GaInPAs [Pmm2] by MN15-L -> theoretical band gap 1.13 eV
ZrMoSi [I4/mmm] by r2SCAN -> density of states within about 0.2 eV of the Fermi level 0.487 states/eV per atom, energy relative to the Pnma structure 82.93 meV/atom
Cd8SeS3Te4 [Pm], at 3 GPa by HSE12s -> theoretical band gap 0.96 eV
In3GaAs2Sb2 [Amm2], -1% (010) biaxial strain by PET-OMat-S (machine-learned potential) -> energy relative to the unstrained cell 1.814 meV/atom, mean in-plane stress, positive in tension -0.922 GPa
MgBeMn2Te4 [Cm], +4.5% uniaxial strain along [010] by PBEsol -> mean electron effective mass 2.75 m_e
Cu4O3 [I41/amd], -1.6% (110) biaxial strain by CHGNet 0.3.0 (machine-learned potential) -> energy relative to the unstrained cell 1.193 meV/atom, mean in-plane stress, positive in tension -0.967 GPa
CuFeS2 [I-4], +4.5% uniaxial deformation along [001], cell otherwise fixed by PBEsol -> theoretical band gap 0.00 eV; vs experiment: unstrained CuFeS2 (I-42d): band gap = 0.53 eV
FeAsO4 [C2] by PET-OMat-S (machine-learned potential) -> volume 18.7 Å³/atom; vs experiment: FeAsO4 (P21/c): volume = 12.36 Å³/atom (diffraction)
RuAg2O2F4 [C2/m], -1% (010) biaxial strain by PBEsol (remark: doubtful: it relaxed to a cell whose proportions differ from the given one's by over 8%) -> volume 15.4 Å³/atom
MgTiO3 [P4mm] by r2SCAN -> density 3.221 g/cm³, mean distance to the nearest neighbour 1.878 Å, lattice constant a 3.694 Å, lattice constant c 4.539 Å, mean distance from the Ti site to its 5 nearest neighbours 1.903 Å; vs experiment: MgTiO3 (geikielite, ilmenite type, R-3): density = 3.896 g/cm³ (299 K, X-ray diffraction)
Ta2Nb2Cr6CoNi [P2/m] by MACE-MPA-0 (machine-learned potential) -> lowest optical phonon at the zone centre (negative if imaginary) -30.50 cm⁻¹
La4PtPS2 [P2/m] by r2SCAN -> lattice constant a 7.350 Å, lattice constant b 4.200 Å, lattice constant c 7.361 Å, density 6.535 g/cm³, mean distance to the nearest neighbour 2.984 Å, β of the conventional cell 109.0 °
Mo3Si5Ge [C2] by r2SCAN -> bulk modulus 213 GPa
TaW2 [P63/mmc] by r2SCAN -> density 17.53 g/cm³, mean distance to the nearest neighbour 2.744 Å, lattice constant a 5.282 Å, lattice constant c 8.603 Å, mean distance from the W site to its 6 nearest neighbours 2.649 Å
ordered Sn0.1Ge0.3Si0.6 [R3m] by r2SCAN (remark: doubtful: the gap is so narrow that the bands may be inverted) -> hole mass (harmonic mean over directions) 0.182 m_e
C5H10N10O2 [P-1], pressure: 1 GPa by r²SCAN+D3(BJ) (remark: doubtful) -> hole mass (harmonic mean over directions) 5.155 m_e